Calculated properties

Within r²SCAN, Cu2Al2S2TeSe in Pm is found to have a V/N of 21.3 Å³ per atom.

CdZnGe2As4 in I-4 was studied in PET-MAD-S 1.6+D3(BJ) (machine-learned potential), where its V/N equals 23.5 Å³ per atom.

Within BEEF-vdW, ZrTiSi in P4/nmm, No. 129 is found to have a V/N of 17.6 Å³ per atom.

Y$_{6}$C$_{3}$BrCl$_{5}$ in Cm, No. 8 was studied in rev-vdW-DF2, where its V/N equals 21.9 Å³ per atom.

Within GGA-PBEsol, lead zirconate in P2$_{1}$/c, No. 14 is found to have a V/N of 14.7 Å³ per atom. As measured, PbZrO3 (Pbam) has a volume of 14.25 Å³/atom (300 K, diffraction).

Fe$_{3}$Pd$_{5}$ in P4/mmm, No. 123 was studied in GGA-PBEsol, where its V/N equals 13.6 Å³ per atom.

Within MACE-MPA-0 (machine-learned potential), Zr2FePtSb2 in I-42d is found to have a V/N of 20.2 Å³ per atom.

Fr$_{2}$MgSe$_{2}$ in Ibam, No. 72 was studied in GGA-PBEsol, where its V/N equals 37.6 Å³ per atom.

Within HSE, strontium orthogermanate in P2$_{1}$/c, No. 14 is found to have a V/N of 15.0 Å³ per atom.

Within r²SCAN, Sn11Si in C2 is found to have a V/N of 30.0 Å³ per atom.

Within r²SCAN+rVV10+SOC, K$_{2}$LiGaAs$_{2}$ in Cmce, No. 64 is found to have a V/N of 24.3 Å³ per atom. As measured, it has a volume of 24.63 Å³/atom (diffraction).

CsLi$_{3}$Ta$_{2}$Nb$_{2}$S$_{12}$ in C2/m, No. 12 was studied in MACE-MPA-0 (machine-learned potential), where its V/N equals 20.6 Å³ per atom.